{"formula": "hexagonal Hf3Sn", "sg": "P6_3/mmc", "xc": "r2SCAN", "volume [Å³ per atom]": 21.5}
{"formula": "tetragonal Ba2Ag4Zn3Ga", "sg": "P-4m2", "xc": "r2SCAN", "volume [Å³ per atom]": 23.3}
{"formula": "KLa5V2O13", "sg": "C2/m", "xc": "r2SCAN", "volume [Å³ per atom]": 15.8}
{"formula": "orthorhombic BiIn2SbO8", "sg": "Cmmm", "xc": "r2SCAN", "volume [Å³ per atom]": 12.8}
{"formula": "tetragonal LaAgSb2", "sg": "P4/nmm", "xc": "r2SCAN+rVV10", "volume [Å³ per atom]": 26.4}
{"formula": "C7H9N3O", "sg": "P21/c", "xc": "r2SCAN+rVV10", "volume [Å³ per atom]": 8.6}
{"formula": "tetragonal WPt12Ga3", "sg": "P4/mmm", "xc": "r2SCAN", "volume [Å³ per atom]": 15.1}
{"formula": "Ti5AuGa2", "sg": "I4/mcm", "xc": "r2SCAN", "volume [Å³ per atom]": 16.7}
{"formula": "orthorhombic MgNiIr", "sg": "Imma", "xc": "r2SCAN", "volume [Å³ per atom]": 14.4}
{"formula": "orthorhombic Mg3IrAg", "sg": "Cmcm", "xc": "r2SCAN", "volume [Å³ per atom]": 17.1}
{"formula": "CeSbBr6", "sg": "C2/m", "xc": "r2SCAN+rVV10", "volume [Å³ per atom]": 34.8}
{"formula": "Hf3ZrC2Sb2", "sg": "P3m1", "xc": "r2SCAN", "volume [Å³ per atom]": 17.5}
{"formula": "tetragonal Ca5InGa2", "sg": "I4/mcm", "xc": "r2SCAN", "volume [Å³ per atom]": 30.4}
{"formula": "tetragonal Sr2Cu4ZnSi3", "sg": "P-4m2", "xc": "r2SCAN", "volume [Å³ per atom]": 17.5}
{"formula": "LaYAl2", "sg": "Fm-3m", "xc": "r2SCAN", "volume [Å³ per atom]": 25.5}
{"formula": "triclinic C24H30N8NiO12", "sg": "P-1", "xc": "r2SCAN+rVV10", "volume [Å³ per atom]": 8.9}
{"formula": "monoclinic CaCuMnSe3", "sg": "P2_1/m", "xc": "r2SCAN", "volume [Å³ per atom]": 21.3}
{"formula": "hexagonal Ta4Cu3", "sg": "P6/mmm", "xc": "r2SCAN", "volume [Å³ per atom]": 15.1}
{"formula": "orthorhombic SrCoNb2N4", "sg": "Cmcm", "xc": "r2SCAN", "volume [Å³ per atom]": 11.7}
{"formula": "orthorhombic CoPd3", "sg": "Imm2", "xc": "r2SCAN", "volume [Å³ per atom]": 14.3}
{"formula": "monoclinic nickel(IV) fluoride", "sg": "C2/m", "xc": "r2SCAN+U+rVV10", "volume [Å³ per atom]": 12.4}
{"formula": "cubic Y4Te3", "sg": "I-43d", "xc": "r2SCAN+rVV10", "volume [Å³ per atom]": 26.8}
{"formula": "La4NiCl5", "sg": "Immm", "xc": "r2SCAN+rVV10", "volume [Å³ per atom]": 27.3}
{"formula": "cubic TaRuPtCu", "sg": "F-43m", "xc": "r2SCAN", "volume [Å³ per atom]": 14.6}
{"formula": "orthorhombic CsSi3O6(OH)", "sg": "P2_12_12_1", "xc": "r2SCAN", "volume [Å³ per atom]": 15.0, "experimental value": "volume 14.89 Å³/atom (diffraction)"}
{"formula": "Sr6AgIn5", "sg": "Cmmm", "xc": "r2SCAN", "volume [Å³ per atom]": 32.8}
{"formula": "SrZr(PO4)2", "sg": "P-3m1", "xc": "r2SCAN", "volume [Å³ per atom]": 14.1}
{"formula": "rhombohedral Pb3TeO6", "sg": "R-3", "xc": "r2SCAN", "volume [Å³ per atom]": 17.0}
{"formula": "orthorhombic CeRh2Sn", "sg": "Amm2", "xc": "r2SCAN", "volume [Å³ per atom]": 19.3}
{"formula": "tetragonal V5W4Pd", "sg": "P4/mmm", "xc": "r2SCAN", "volume [Å³ per atom]": 14.5}
{"formula": "orthorhombic Na2WO2F4", "sg": "Pbcn", "xc": "r2SCAN", "volume [Å³ per atom]": 13.8, "experimental value": "volume 13.99 Å³/atom (diffraction)"}
{"formula": "triclinic LiWCl6", "sg": "P1", "xc": "r2SCAN+U+rVV10", "volume [Å³ per atom]": 23.4, "experimental value": "LiWCl6 (R3): volume 24.23 Å³/atom (293 K, diffraction)"}